Computed values

Task: estimate the DFT (PBE) result for bcc elemental tantalum.
Answer: density of states within about 0.2 eV of the Fermi level 1.300 states/eV per atom, mean Fermi velocity 6.151 10⁵ m/s, Drude plasma energy (mean over directions) 9.082 eV, resistivity times mean free path, ρλ (mean over directions) 4.136 10⁻¹⁶ Ω m², shear modulus (Hill average) 67.05 GPa and Young's modulus (Hill average) 181.2 GPa
In the lab, it shows a plasma energy of 7.2 eV (295 K, Drude fit), a shear modulus of 69.2 GPa (bcc, polycrystal, 298 K) and a Young's modulus of 190 GPa (wire, 0.08 mm diameter).